Na₄La₃CeSe₈ [R-3m]; r2SCAN+rVV10; conduction-band effective mass: 4.80 m₀
ordered In₀.₈₇₅Al₀.₁₂₅Sb [F-43m]; r2SCAN+rVV10; bulk-to-shear modulus ratio: 2.02; longitudinal sound velocity v_L: 3.77 km s⁻¹; transverse elastic wave velocity v_t: 2.06 km s⁻¹; mean sound velocity v_m: 2.30 km s⁻¹; characteristic Debye temperature Θ: 211 K; minimal lattice thermal conductivity (k_min): 0.42 W/m·K
Na₂BaTiSe₄ [I-42m]; r2SCAN+rVV10; calculated direct gap E_g^dir: 1.87 eV
La₂Ir₃AgGa₄ [P-4m2]; r2SCAN meta-GGA; lanthanum 5d density of states at the Fermi energy per eV per lanthanum atom: 1.00; lanthanum 4f density of states at the Fermi energy per eV per lanthanum atom: 0.13; iridium 5d density of states at the Fermi energy per eV per iridium atom: 0.72; silver 4d density of states at the Fermi energy per eV per silver atom: 0.14; gallium 4s density of states at the Fermi energy per eV per gallium atom: 0.065; gallium 4p density of states at the Fermi energy per eV per gallium atom: 0.64
NpPS₄ [I4₁/acd]; r2SCAN meta-GGA; electron effective mass m_n* (density of states): 7.8 m₀; conduction band effective density of states N_c at room temperature: 5.4e+20 cm^-3; energy separation to the next conduction band of the same spin: 0.00 eV; m_dh*: 12 m₀; valence band effective density of states N_v at room temperature: 9.9e+20 cm^-3; E(VB) − E(VB−1) in the spin channel of the valence-band maximum: 0.00 eV
Pd5CuAu6 [Cmmm]; r2SCAN meta-GGA; palladium 4d density of states at the Fermi energy per eV per palladium atom: 0.33; copper 3d density of states at the Fermi energy per eV per copper atom: 0.061; gold 5d density of states at the Fermi energy per eV per gold atom: 0.13
FrSbF₆ [R-3]; r2SCAN shifted to the HSE06 gap; n(0): 1.45; high-frequency dielectric constant ε_∞: 2.11; RI at 589 nm: 1.46; birefringence in the long-wavelength limit: 0.008; birefringence (λ = 589 nm): 0.008; Abbe value: 87
C₁₄H₁₃IN₂PdS [P-1]; r2SCAN + SOC; spin splitting ΔE_VB: 0.00 meV; coefficient α of the SOC-induced valence-band spin splitting: 0.00 eV Å; SOC-induced conduction-band spin splitting: 0.00 meV; conduction-band spin-splitting constant α: 0.00 eV Å
Ni₁₂GaSn₃ [P4/mmm]; r2SCAN meta-GGA; electronic density of states N(E_F) with SO coupling: 0.50 per eV per atom
Rb2Co3AcF12 [R-3]; r2SCAN+U; Ac 5f PDOS per atom integrated over occupied states: 0.4; occupied Ac 5f band center relative to the Fermi level: -3.97 eV; F 2p PDOS per atom integrated over occupied states: 5.7; occupied F 2p band center relative to the Fermi level: -3.78 eV
BaEu₂NiO₅ [Immm]; r2SCAN+U; cell volume per atom: 14 Å3/atom [experiment: volume = 14.24 Å³/atom (diffraction)]
Cu₃ZnTe₄ [P-43m]; r2SCAN meta-GGA; λ_dip (reflectance): 530 nm; reflectance at the local minimum of the reflection spectrum: 6 %
La₃NiAl₃Ge₂ [P-62m]; r2SCAN meta-GGA; formation energy: -0.7 eV per atom
Zr8Sn2C3N3 [P-3m1], 119Sn Mössbauer spectrum; r2SCAN meta-GGA; Sn IS vs. CaSnO₃ or SnO₂: 2.04 mm/s; nuclear quadrupole splitting of Sn: 2.45 mm/s; electric field gradient V_zz at Sn: -29.5 ×10²¹ V/m²; asymmetry parameter η of the Sn EFG tensor: 0.00
Ba₃Pd₂Ag₃ [Cmcm]; r2SCAN meta-GGA; mean atoms-in-molecules (AIM) charge on Ba: 1.26 e; mean atoms-in-molecules (AIM) charge on Pd: -0.94 e; mean atoms-in-molecules (AIM) charge on Ag: -0.63 e
ordered Ga₀.₅Al₀.₅Sb [P-4m2], 121Sb Mössbauer resonance; r2SCAN+rVV10; isomer shift (IS) at the Sb site relative to InSb: 1.11 mm/s; quadrupole coupling eQV_zz at the Sb site: 2.87 mm/s; electric field gradient V_zz at Sb: -6.55 ×10²¹ V/m²; asymmetry parameter η of the Sb EFG tensor: 0.95